First-principles data

ordered MgSiP1.5As0.5 (C2), S at the P position (S_P) (site 1 of 2), dopant: S, 4.17% / r2SCAN / calculated largest gap near EF: 1.563 eV / calculated E_LUMO − E_HOMO: 0.000 eV
CuGa5Te8 (P-42m), neutral vacant Ga site (Va_Ga) (site 2 of 2), 28 atoms per supercell / PBEsol / calculated largest gap near EF: 0.209 eV / calculated E_LUMO − E_HOMO: 0.000 eV
cinnabar (HgS) (P3221), Se substituting for Hg, 1 in 12 / HSE06 / calculated largest gap near EF: 1.850 eV / calculated E_LUMO − E_HOMO: 1.850 eV [lab value: undoped HgS (α (cinnabar, hexagonal), P3121): band gap = 2.0 eV]
Ag3Ga2AlSe6 (I-4) / HSE06 / calculated largest gap near EF: 1.695 eV / calculated E_LUMO − E_HOMO: 1.695 eV
MgCoCrS4 (Imma), vanadium at the Cr position, sublattice concentration 1/4 / HSE06 / calculated largest gap near EF: 1.748 eV / calculated E_LUMO − E_HOMO: 1.748 eV / total magnetic moment per cell: 11 Bohr magnetons / maximum atom-resolved spin moment: 3.024 Bohr magnetons
Mg2AlBiO6 (R3) / HISS / calculated largest gap near EF: 3.832 eV / calculated E_LUMO − E_HOMO: 3.825 eV
SrBiNO5 (P1) / HSE06 / calculated largest gap near EF: 3.491 eV / calculated E_LUMO − E_HOMO: 3.491 eV
pyrite-type tin dioxide (Pa-3) / LDA / calculated largest gap near EF: 0.915 eV / calculated E_LUMO − E_HOMO: 0.915 eV [lab value: SnO2 (phase not stated): band gap = 3.6 eV (macroscopic bulk)]
HfSn3S6Se2 (C2/m) / rVV10 / calculated largest gap near EF: 0.317 eV / calculated E_LUMO − E_HOMO: 0.317 eV
NdAl3B4O12 (R32), neutral B vacancy (site 1 of 2), 40-atom cell / PBEsol (remark: doubtful) / calculated largest gap near EF: 0.384 eV / calculated E_LUMO − E_HOMO: 0.000 eV
Cu3GaAl2Se6 (C2) / PBEsol / calculated largest gap near EF: 0.625 eV / calculated E_LUMO − E_HOMO: 0.625 eV
ordered Sr0.5Ca0.5AgAs (P-3m1), neutral As antisite on the Ag site (As_Ag), 24 atoms per supercell / HSE06 / calculated largest gap near EF: 0.425 eV / calculated E_LUMO − E_HOMO: 0.425 eV
Na2LaO6I (R-3) / HSE06+SOC / calculated largest gap near EF: 4.414 eV / calculated E_LUMO − E_HOMO: 4.414 eV
ScInO3 (R-3), Cl at the O position (Cl_O), dopant: Cl, 16.7% / HSE06 (remark: doubtful: the run may have ended in a false, metastable or unconverged electronic or spin state) / calculated largest gap near EF: 2.816 eV / total magnetic moment per cell: 0.033 Bohr magnetons / maximum atom-resolved spin moment: 0.015 Bohr magnetons
Mg3Zn5Se4Te4 (Pm), I substituting for Te (site 3 of 4), 1 in 8 / r2SCAN / calculated largest gap near EF: 1.626 eV / calculated E_LUMO − E_HOMO: 0.000 eV
SrSn2Se3 (P-3m1) / TASK / calculated largest gap near EF: 1.186 eV / calculated E_LUMO − E_HOMO: 1.186 eV
GdH2O2Cl (P2_1/m), Zr at the Gd position (Zr_Gd), sublattice concentration 1/4 / HSE06 (remark: doubtful: the result may owe much to the strain of another method's geometry) / calculated largest gap near EF: 4.370 eV / calculated E_LUMO − E_HOMO: 1.631 eV
In4GaAsSb4 (Imm2), neutral Sb vacancy (site 3 of 4), 30-atom cell / HSE06 / calculated largest gap near EF: 0.307 eV / calculated E_LUMO − E_HOMO: 0.000 eV
SrCaZnAs2 (Cmc2_1) / HSE06 / calculated largest gap near EF: 1.402 eV / calculated E_LUMO − E_HOMO: 1.402 eV
LiAgAl2S4 (I-42m), neutral vacant S site (Va_S), 40 atoms per supercell / AM05 / calculated largest gap near EF: 1.804 eV / calculated E_LUMO − E_HOMO: 1.804 eV
Mg2ZnAs2 (P3m1), Ga at the Zn position (Ga_Zn), sublattice concentration 1/6 / BLYP / calculated largest gap near EF: 0.331 eV / calculated E_LUMO − E_HOMO: 0.000 eV
Sr3HfGe2O9 (P-3m1) / r2SCANh / calculated largest gap near EF: 4.152 eV / calculated E_LUMO − E_HOMO: 4.152 eV
LiH2N, Ni at the Li position (Ni_Li) in a sheet, dopant: Ni, 25% / HSE12s / calculated largest gap near EF: 3.381 eV / calculated E_LUMO − E_HOMO: 3.381 eV / total magnetic moment per cell: 1 Bohr magnetons / maximum atom-resolved spin moment: 1.011 Bohr magnetons
indium vanadate-I, Nb at the In position (Nb_In) (site 1 of 2), dopant: Nb, 25% / HSE06 / calculated largest gap near EF: 2.238 eV / calculated E_LUMO − E_HOMO: 2.238 eV / total magnetic moment per cell: 2 Bohr magnetons / maximum atom-resolved spin moment: 0.730 Bohr magnetons
ScOF (P41212) / GAM / calculated largest gap near EF: 4.188 eV / calculated E_LUMO − E_HOMO: 4.188 eV
Cd2HgZnS4 (Pm), In substituting for Hg, 1 in 4 / r2SCAN+D3(BJ)-ATM / calculated largest gap near EF: 1.244 eV / calculated E_LUMO − E_HOMO: 0.000 eV
beta-gallium selenide, vanadium at the Ga position, sublattice concentration 1/16 / r2SCAN+D3(BJ) / calculated largest gap near EF: 0.758 eV / calculated E_LUMO − E_HOMO: 0.758 eV [lab value: undoped GaSe (P63/mmc): band gap = 2.0 eV]
GdNbO4 (C2/c), Br substituting for O (3-fold site), 1 in 16 / HSE06 / calculated largest gap near EF: 3.226 eV / calculated E_LUMO − E_HOMO: 1.347 eV / total magnetic moment per cell: 27 Bohr magnetons / maximum atom-resolved spin moment: 6.844 Bohr magnetons [lab value: undoped GdNbO4 (monoclinic fergusonite, C2/c): band gap = 4.93 eV (powder, UV-vis diffuse reflectance)]
In2Si2O7 (C2/m), Mn substituting for In, 1 in 6 / HSE06 / calculated largest gap near EF: 3.246 eV / calculated E_LUMO − E_HOMO: 3.246 eV / total magnetic moment per cell: 4 Bohr magnetons / maximum atom-resolved spin moment: 3.546 Bohr magnetons
ordered InP0.5As0.25Sb0.25 (I-4), C at the As position (C_As), sublattice concentration 1/5 / MS1 / calculated largest gap near EF: 0.282 eV / calculated E_LUMO − E_HOMO: 0.000 eV
Nb4Pt5Sn5 (I-4), neutral vacant Pt site (Va_Pt) (8-fold site), 28 atoms per supercell / DD-r2SCANH / calculated largest gap near EF: 0.837 eV / calculated E_LUMO − E_HOMO: 0.837 eV
ordered Sc0.25In0.5Al0.25N (R-3m), neutral Al antisite on the In site (Al_In), 32 atoms per supercell / HSE06 / calculated largest gap near EF: 2.890 eV / calculated E_LUMO − E_HOMO: 2.890 eV